Calculated properties

Sr7Bi3O2 (space group I4/mmm) by r2SCAN meta-GGA => lowest optical phonon frequency at Γ (imaginary shown as negative) 38.11 1/cm
monoclinic CuNbO3 (space group P21/c), +1% biaxial strain in the (001) plane by r2SCAN meta-GGA => average volume per atom 11 Å^3/atom [experiment: unstrained CuNbO3 (C2/m): volume = 13.54 Å³/atom (diffraction)]
cubic Na9PTe3 (space group Pm-3m) by PBEsol+D3(BJ) => Voigt–Reuss–Hill shear modulus 14.82 GPa, Young's modulus (Voigt–Reuss–Hill average) 37.56 GPa, elastic modulus C11 39.98 GPa, elastic modulus C12 20.34 GPa, elastic modulus C44 19.53 GPa
tetragonal Cs2TlCl5 (space group I4mm), +0.75% uniaxial strain along [110] by HLE16 => calculated electronic band gap 2.8 eV